DFT results

formula, space group, case, experiment, method, remark, result
orthorhombic AgCd₂GaS₄, No. 31, -, band gap = 2.15 eV (300 K), HSE06, -, calculated energy band gap 2.2 eV
hexagonal C₂GeHf₃(101̄0) slab, No. 194, -, -, r2SCAN, -, surface energy per unit area 2.0 J/m^2
rhombohedral InMg₂O₆Ta(101̄4) slab, No. 146, -, -, r2SCAN, -, surface energy per unit area 1.4 J/m^2
orthorhombic C₂CrSc(001) slab, No. 59, -, -, r2SCAN, -, vacuum work function 3.7 eV
hexagonal AlB₈Hf₃, No. 191, -, -, r2SCAN, -, rigidity modulus 166.3 GPa; Young modulus 403 GPa
AlB₂Fe₂ MAB phase, -, -, "ordered moment = 1.19 μB (powder, for Fe, 2 K, saturation magnetization per Fe atom), net moment = 0.48 μB/atom (at 2 K, by magnetometry, on a single crystal)", r2SCAN, -, largest atomic magnetic moment 1.56 μB; magnetisation μ0M 0.77 T; absolute spin polarisation at the Fermi level 77 %; energy of the lowest non-ferromagnetic order relative to the ferromagnetic state 15 meV per magnetic atom
BaCaSn, Pnma, -, -, r2SCAN+rVV10, -, rigidity modulus 20 GPa; Young modulus 50 GPa
rhombohedral Mn₃Ni₂O₈, No. 166, -, -, r2SCAN+U, -, bulk modulus K 165 GPa
LaVO4, P21/c, "temperature: 900, bands: hse06, carriers: electrons, doping: 19", -, "strained cells' levels (r2SCAN, without spin-orbit coupling)", -, conduction-band deformation potential 1.0 eV
monoclinic Lu₂O₆W(001) slab, No. 13, -, -, r2SCAN, -, surface energy per unit area 1.2 J/m^2
Pd5Au3, C222, -, -, r2SCAN, -, rigidity modulus 38 GPa; Young modulus 107 GPa
orthorhombic InK₃P₂, No. 72, -, -, "HSE06, of the electrons alone, at long wavelengths", -, optical anisotropy Δn 0.283; index of refraction (n) 2.364
monoclinic CsSe₃Te, No. 14, -, -, G0W0 with spin-orbit coupling, -, calculated energy band gap 1.5 eV
monoclinic Cd₂MgTe₃, No. 9, -, -, HSE06, -, calculated energy band gap 2.1 eV
rhombohedral La₃Pt₄, No. 148, -, -, r2SCAN+D4, -, net magnetic moment μ 0.0 μ_B/atom
monoclinic Na₃O₈V₃, No. 15, -, -, r2SCAN+U, -, ΔEf -2.4 eV atom⁻¹
orthorhombic Bi₅HgNa₆, No. 65, -, -, r2SCAN, -, volume 28 Å^3/atom
rhombohedral Ca₂GePd₃, No. 166, -, -, r2SCAN, -, net magnetic moment μ 0.0 μ_B/atom
orthorhombic Bi₃Sc₄Se, No. 65, compare: mixture, -, LDA, -, volume V calculated within the local density approximation (LDA) 23.75 Å^3/atom; energy of formation ΔEf (DFT-LDA) -0.990 eV atom⁻¹
monoclinic PZT 60/40 (Pb₅Zr₃Ti₂O₁₅), No. 8, -, -, r2SCANh, -, calculated energy band gap 3.8 eV
cubic holmium stannate (Ho₂Sn₂O₇), No. 227, -, -, DD-r2SCANH, 4f levels left out, "bandgap difference (lowest direct − fundamental, DD-r2SCANH) 0.00 eV"
V3B4, Immm, -, -, "r2SCAN, harmonic", -, "maximum phonon frequency (r2SCAN) 926 cm-1; ω_min at cell-doubling q-points (r2SCAN, negative if imaginary) 141 cm-1; upper edge divided by lower edge of the lowest-frequency gap in the r2SCAN phonon spectrum (set to 1 without a gap) 1.32; harmonic ρc_v(298 K) from r2SCAN 3.07 MJ/(m³·K)"
rhombohedral CRe₂(101̄4) slab, No. 160, -, -, r2SCAN, -, surface energy per unit area 3.4 J/m^2
Ba3ZnIn, Pmc21, -, -, r2SCAN, -, volume 43 Å^3/atom
orthorhombic silicon monosulfide (SiS), No. 62, (210) face, -, r2SCAN+D4, -, surface energy per unit area 0.2 J/m^2
wolframite indium tantalate, -, "gap: HSE06, wavelength: 589, thickness: 500", -, "r2SCAN with independent particles and HSE06's gap, at long wavelengths", -, independent-particle refractive index in the long-wavelength limit 2.06; static birefringence Δn (IPA) 0.062
orthorhombic Ba₄CaMg₃, No. 47, -, -, r2SCAN, -, volume 45 Å^3/atom
rock-salt YN, Fm-3m, -, -, "AMSET without the carriers' screening of phonons (r2SCAN's bands fitted to HSE06's, with spin-orbit coupling)", -, AMSET electron drift mobility at T = 600 K 73 cm²/(V s); peak n-type thermoelectric power factor S²σ at 600 K from AMSET 14.6 μW/(cm K²); Seebeck coefficient calculated with AMSET at 600 K and an electron concentration of 10¹⁹ cm⁻³ -286 μV K⁻¹; peak n-type ZT at 600 K with an assumed lattice thermal conductivity 0.55; electron drift mobility along the second-best axis at T = 600 K from AMSET 73 cm²/(V s); intrinsic electron–polar-phonon scattering rate at 600 K 92.4 per ps
Al2GeS, I-42d, -, -, time-dependent r2SCAN, -, energy loss at the strongest EEL peak by time-dependent density functional theory 16.1 eV
tetragonal As₂Ba₂Cd₂MnO₂(114) slab, No. 139, -, -, r2SCAN, -, surface energy per unit area 0.6 J/m^2
tetragonal ruthenium oxide (RuO₂), No. 141, (116) face, RuO2 (P42/mnm): work function = 4.95 eV (uniformly oxidised above 600 C), r2SCAN, -, vacuum work function 5.8 eV
monoclinic HfN₃Sc₂, No. 12, -, -, r2SCAN, -, ρ 7.52 g/cm³; signed distance to the hull of all other phases (positive above) -3 meV/atom; cohesive energy Ec 6.96 eV atom⁻¹; density of states at the Fermi level 0.17 per eV per atom